Calculated properties

Task: estimate the HSEsol result for Ga<sub>3</sub>AuPt<sub>2</sub>Mg<sub>3</sub> in P-62m.
Answer: mean atomic volume 17.0 Å³/atom

Q: What does r²SCAN give for Sn<sub>4</sub>SiGe<sub>3</sub> in Cm?
A: The mean atomic volume is 28.3 Å³/atom.

Q: What does PET-OMat-S (machine-learned potential) give for CN in Pnnm?
A: The mean atomic volume is 6.3 Å³/atom.

Task: estimate the MACE-MPA-0 (machine-learned potential) result for CuIr<sub>2</sub>Y<sub>3</sub> in P4/mmm.
Answer: mean atomic volume 20.6 Å³/atom

Q: What does SevenNet-0 (machine-learned potential) give for tetragonal Br2Ca3ISb in P4/mmm?
A: The mean atomic volume is 34.8 Å³/atom.

Q: What does MS-PBEl give for InRh<sub>2</sub>Ti in P4/mmm?
A: The mean atomic volume is 15.7 Å³/atom.

Q: What does PBEsol+D3(BJ) give for BaO<sub>4</sub>Br<sub>2</sub> in Ccce (remark: doubtful: it relaxed to a cell whose proportions differ from the given one's by over 8%)?
A: The mean atomic volume is 17.1 Å³/atom.

Q: What does BEEF-vdW give for ZnCaBaCs<sub>2</sub>Se<sub>4</sub> in Cm?
A: The mean atomic volume is 38.2 Å³/atom.

Q: What does r²SCAN give for Pb<sub>5</sub>SrTe<sub>6</sub> in C2/m (at 3 GPa)?
A: The mean atomic volume is 33.3 Å³/atom.

Task: estimate the GGA-PBEsol result for Al<sub>4</sub>InSb<sub>5</sub> in Imm2.
Answer: mean atomic volume 30.2 Å³/atom

Q: What does r²SCAN give for GaAu<sub>2</sub>Ca<sub>2</sub> in C2/m?
A: The mean atomic volume is 23.0 Å³/atom.

Q: What does PET-OMat-S (machine-learned potential) give for LiCsI<sub>2</sub> in P4/nmm (-1.5% uniaxial strain along [001])?
A: The mean atomic volume is 42.8 Å³/atom.

Q: What does MS-PBEl give for MoTiNb<sub>2</sub> in Cmm2?
A: The mean atomic volume is 17.0 Å³/atom.

Task: estimate the WC result for Mg<sub>2</sub>STe in R3m.
Answer: mean atomic volume 27.6 Å³/atom

Task: estimate the HISS result for Ga<sub>2</sub>AgAu<sub>2</sub> in P-3m1 (remark: doubtful: it relaxed to a cell whose proportions differ from the given one's by over 8%).
Answer: mean atomic volume 18.8 Å³/atom

Task: estimate the GFN1-xTB (tight binding) result for Ge<sub>3</sub>Si in P3m1 (-2% biaxial strain in the (0001) plane).
Answer: mean atomic volume 23.1 Å³/atom

Q: What does WC give for BaNa<sub>2</sub>S<sub>2</sub> in I4/mmm?
A: The mean atomic volume is 24.2 Å³/atom.

Q: What does HSE give for Zn<sub>2</sub>Hg<sub>2</sub>MgTe<sub>5</sub> in I-4m2?
A: The mean atomic volume is 32.4 Å³/atom.

Task: estimate the r2SCAN+SOC result for AgRbAsCl<sub>6</sub> in C2.
Answer: mean atomic volume 31.3 Å³/atom

Q: What does MACE-MPA-0 (machine-learned potential) give for ScCaSe<sub>2</sub> in P4/mmm?
A: The mean atomic volume is 23.2 Å³/atom.

Task: estimate the r²SCAN result for AlW<sub>4</sub>C<sub>2</sub>As in P-6m2.
Answer: mean atomic volume 13.4 Å³/atom

Q: What does vdW-DF give for Cd<sub>4</sub>Mg<sub>2</sub>Se<sub>5</sub>Te in P3m1?
A: The mean atomic volume is 31.1 Å³/atom.

Q: What does GGA-PBEsol give for HgLiCsF<sub>6</sub> in P3m1 (remark: doubtful: two programs disagree under PBEsol)?
A: The mean atomic volume is 19.5 Å³/atom.

Task: estimate the r2SCAN+D4 result for AlLa<sub>4</sub>Mg in P4/mmm.
Answer: mean atomic volume 31.3 Å³/atom

Q: What does HSE give for Sn<sub>2</sub>SrCs<sub>2</sub>SeS<sub>3</sub> in Cm?
A: The mean atomic volume is 33.7 Å³/atom.

Q: What does BEEF-vdW give for In2Ga4N4SbAs in C2?
A: The mean atomic volume is 19.6 Å³/atom.

Q: What does r²SCAN give for RbCs<sub>3</sub>Te<sub>4</sub> in Pm?
A: The mean atomic volume is 44.7 Å³/atom.

Q: What does r²SCAN give for Cu4Ag in C2/m?
A: The mean atomic volume is 12.7 Å³/atom.

Task: estimate the LAK result for In<sub>2</sub>Al<sub>2</sub>AsBi<sub>3</sub> in P3m1.
Answer: mean atomic volume 35.0 Å³/atom

Q: What does DFT-LDA give for A15 Nb3Si in Pm-3n (+0.5% uniaxial strain along [110])?
A: The mean atomic volume is 16.0 Å³/atom.
Experimentally, unstrained Nb3Si (Pm-3m) has a volume of 18.79 Å³/atom (diffraction).

Task: estimate the HSE result for Rb2MnI4 in I4/mmm.
Answer: mean atomic volume 44.3 Å³/atom

Q: What does GGA-PBEsol give for HfK<sub>2</sub>F<sub>4</sub>Br<sub>2</sub> in C2/m?
A: The mean atomic volume is 26.6 Å³/atom.